Calculated properties

According to DFT-PBEsol, TeGeO₄ in Cmmm, orthorhombic (on the lattice of TeSiO4) has a mean nearest-neighbor separation of 1.904 Å and an average distance from the Ge site to its 6 nearest neighbors of 1.883 Å.
At the HSE06@PBE level, AlInN₂ in P3m1, trigonal (at 10 GPa) shows a calculated band gap of 2.25 eV. Experiment gives Al0.5In0.5N (alloy, wurtzite, P63mc) an optical gap of 2.56 eV (film, sputtered on sapphire, degenerate n-type 10^20-10^21 cm-3, Burstein-Moss shifted).
At the DFT-PBE level, PtZnGe2 in P-3m1 shows an elastic stiffness constant C13 of 50.71 GPa, an elastic stiffness constant C33 of 174.1 GPa, an elastic stiffness constant C44 of 26.28 GPa, a VRH Poisson's ratio of 0.356, a polycrystalline longitudinal sound velocity of 3.602 km s⁻¹ and an isotropic aggregate V_S of 1.703 km s⁻¹.
At the DFT-PBE level, La2AuZn in P4/mmm (+1.6% biaxial strain in the (001) plane) shows a volume of 27.3 Å^3/atom.
At the DFT-r2SCAN level, MnSiN2 in Pna21 shows a lattice parameter a of 5.236 Å, a cell parameter along the b axis of 6.451 Å, a unit-cell edge length c of 5.075 Å, a ρ_calc of 4.302 g/cm^3, a mean nearest-neighbor separation of 1.828 Å and a shortest N–neighbor distance in the first coordination shell of 1.735 Å. Experiment gives MnSiN2 (Pna21) a = 5.248, b = 6.511, c = 5.07 Å (diffraction, on the paper's own axes) and a density of 4.22 g/cm³ (β-NaFeO2 type, directly measured, not X-ray).
According to DFT-PBEsol, Heusler InAg₂Li has a lattice parameter a of 6.506 Å, a ρ_calc of 8.139 g/cm^3 and a mean nearest-neighbor separation of 2.817 Å. When InAg2Li (Fm-3m) is measured, a = 6.57 Å (diffraction).
According to optB88-vdW, Sr2TiBiO6 in P4/mmm has a near-Fermi-level density of states (DOS, window half-width ≈ 0.2 eV) of 0.091 states/eV per atom.
At the DFT-PBEsol level, Al4As3Sb in R3m shows a calculated minimum direct energy gap of 0.704 eV.
According to DFT-PBE, BO₂N in Pmm2, orthorhombic (on the lattice of BC2N) has a mean nearest-neighbor separation of 1.426 Å and an average distance from the O site to its 4 nearest neighbors of 1.731 Å.
At the DFT-PBE level, strontiofluorite (strontium difluoride) shows a conduction-band effective mass of 0.52 m_0.
At the PET-OMAD-S (machine-learned potential) level, Cd5Se4Te in Imm2 shows a K_0 of 48 GPa.
At the DFT-PBEsol level, TiCoK₂O₄ in Pmm2, orthorhombic shows a volume of 11.9 Å^3/atom.
At the DFT (LDA) level, 1T-titanium(IV) selenide in P3̄m1, trigonal (at 0.5 GPa) shows a near-Fermi-level density of states (DOS, window half-width ≈ 0.2 eV) of 0.320 states/eV per atom and an avg. Fermi velocity v_F of 4.592 10⁵ m/s.
According to rev-vdW-DF2, AgGaO₂ (silver gallate) in P4/mmm, tetragonal has a volume of 12.9 Å^3/atom. When AgGaO2 (Pna21) is measured, the volume is 13.59 Å³/atom (293 K, diffraction).
According to DFT-PBEsol, Ni₇IrGe₂Si₆ in Pm, monoclinic (+3% biaxial strain in the (001) plane) has a calculated band gap of 0.00 eV.
According to DFT-PBEsol, HfAl₂CaO₆ in I4̄2m, tetragonal has a hole conductivity effective mass (directional harmonic mean) of 0.999 m_0.